Computed values

crednerite MnCuO₂
functional: DFT-PBE
atomic volume: 11.8 Å³/atom
lab value: volume 11.38 Å³/atom (diffraction)

SnMgSrSe₄ (Fdd2)
functional: hybrid DFT (HSE06)
atomic volume: 29.2 Å³/atom
lab value: volume 28.47 Å³/atom (293 K, diffraction)

zinc-blende gallium nitride (F4̄3m)
functional: BLYP
atomic volume: 12.1 Å³/atom
lab value: GaN (P63mc): volume 11.52 Å³/atom (diffraction)

bixbyite yttrium oxide
functional: DFT-PBE
atomic volume: 15.1 Å³/atom
lab value: volume 14.90 Å³/atom (295 K, diffraction)

K4Nb2S11 (Pca21)
functional: r²SCAN0
atomic volume: 26.3 Å³/atom
lab value: volume 25.87 Å³/atom (293 K, diffraction)

RbYTe₂O₆ (Pnma)
functional: PBE+D3
atomic volume: 18.0 Å³/atom
lab value: volume 17.90 Å³/atom (298 K, diffraction)

ZnCr2O4 (Fd-3m)
functional: PET-OMATPES (a learned potential that was trained on r²SCAN), at its own relaxed structure and not DFT's
atomic volume: 10.4 Å³/atom
lab value: volume 10.32 Å³/atom (298 K, diffraction)

Ga₄Mn (Im3̄m)
functional: vdW-DF-cx
atomic volume: 17.0 Å³/atom